With HSE06, we obtain for Hg2Al3 (space group P-3m1) a density of states N(E) averaged over approximately EF ± 0.2 eV of 0.350 states/eV per atom.

With r2SCANh, we obtain for LiTaOsSn (space group F-43m) a calculated bandgap energy of 1.31 eV.

With MS2, we obtain for NiAs-type ScTe (-2.4% uniaxial strain along [11-20]) a density of states N(E) averaged over approximately EF ± 0.2 eV of 0.770 states/eV per atom, an average band velocity magnitude at EF of 3.348 10⁵ m/s and a uniaxial stress (tension positive) of -1.527 GPa.

With SevenNet-l3i5 (machine-learned potential), we obtain for La4SiGe3 (space group Cm) an arithmetic mean of the Voigt and Reuss shear moduli of 22.93 GPa, a polycrystalline Young's modulus (Hill) of 61.01 GPa, a polycrystalline Poisson's ratio ν (Hill average) of 0.330, a longitudinal acoustic velocity (polycrystalline average) of 3.823 km s⁻¹, a transverse wave speed cT in a polycrystalline solid of 1.924 km s⁻¹ and a Debye temperature derived from elastic moduli of 214.5 K.

With OFR2, we obtain for Al3PAsSb (space group P3m1) an electron effective mass of 0.39 m_0.

Calculations on Ga2NAs (space group R3m) (+0.8% biaxial strain in the (0001) plane) with r²SCAN yield a density of states N(E) averaged over approximately EF ± 0.2 eV of 0.109 states/eV per atom, a strain-induced change in total energy of 1.356 meV/atom and an average in-plane stress (tensile positive) of 1.562 GPa.

Calculations on MnNi7 (space group I4/mmm) with MEAM (force field) yield an atomic volume of 11.1 Å³ per atom.

With MS-PBEl, we obtain for YLi2Ga2 (space group I4/mmm) (remark: doubtful: it includes the strain energy of another functional's geometry) a ΔHf of -0.32 eV atom⁻¹.

Calculations on FrRb2TaTe4 (space group P-42m) (P222 order with 67% unlike pairs) with r²SCAN yield a calculated bandgap energy of 1.70 eV.

Calculations on CO2 (space group P21/c) with r²SCAN (remark: without LO-TO splitting) yield a highest-frequency Γ mode without LO–TO splitting of 1336 cm⁻¹. In the lab, CO2 (alpha-CO2 (cubic), Pa-3) shows a highest zone-centre phonon of 2344 cm⁻¹ (film, 65 K, infrared transmission spectroscopy).

Calculations on CoAlGe (space group Pnma) with PBEsol yield a density of states N(E) averaged over approximately EF ± 0.4 eV of 0.534 states/eV per atom.

Calculations on SbOBr (space group P4/nmm) with HSE03 yield a calculated bandgap energy of 2.19 eV.

With TM, we obtain for Rh4NiCu (space group P3m1) an atomic volume of 13.0 Å³ per atom.

With HSE06+BSE, we obtain for ScInSe2O8 (space group P-3m1) a R(589 nm) of 11.81 % and a n(589 nm) of 2.047.

Calculations on BaSbAs2 (space group C2/m) with SG4 yield an atomic volume of 28.2 Å³ per atom.

Calculations on BiV2F9 (space group P321) with PBEsol yield an atomic volume of 14.6 Å³ per atom.

With PET-OMAD-S (machine-learned potential), we obtain for PtF4 (space group I41md) (+0.75% uniaxial strain along [110]) an atomic volume of 13.1 Å³ per atom. In the lab, unstrained PtF4 (Fdd2) shows a volume of 12.71 Å³/atom (293 K, diffraction).

Calculations on MgZnSn2P4O16 (space group C2/m) with WC (remark: doubtful: it includes the strain energy of another functional's geometry) yield a ΔHf of -2.03 eV atom⁻¹.

Calculations on FeCo4Mn (space group P6/mmm) with PET-OMat-S (machine-learned potential) yield a ΔHf of 0.13 eV atom⁻¹.

With r²SCAN, we obtain for In5GaN5As (space group Cm) (+2% biaxial strain in the (001) plane, other dimensions held) a mean nearest-neighbor separation of 2.185 Å, a shortest Ga–X distance (X in the first shell) of 2.047 Å and a maximum distance from Ga to its first-shell neighbors of 2.153 Å.

Calculations on La4Zn2Mg (space group R-3m) with r2SCAN+SOC yield a ΔHf of -0.16 eV atom⁻¹.

Calculations on C7BrF4N (space group Pna21) (at 4 GPa) with r2SCAN+D3(BJ) yield an atomic volume of 11.6 Å³ per atom. Experimentally, C7BrF4N (Pna21) at ambient pressure has a volume of 14.34 Å³/atom (180 K, diffraction).

Calculations on LuAu2 (space group P6/mmm) (+3.6% uniaxial strain along [0001]) with PBEsol (remark: without LO-TO splitting) yield a highest-frequency Γ mode without LO–TO splitting of 159 cm⁻¹.

With HSE06, we obtain for Rb2Ag2HfTe4 (space group C2/m) a calculated minimum vertical band gap of 0.445 eV.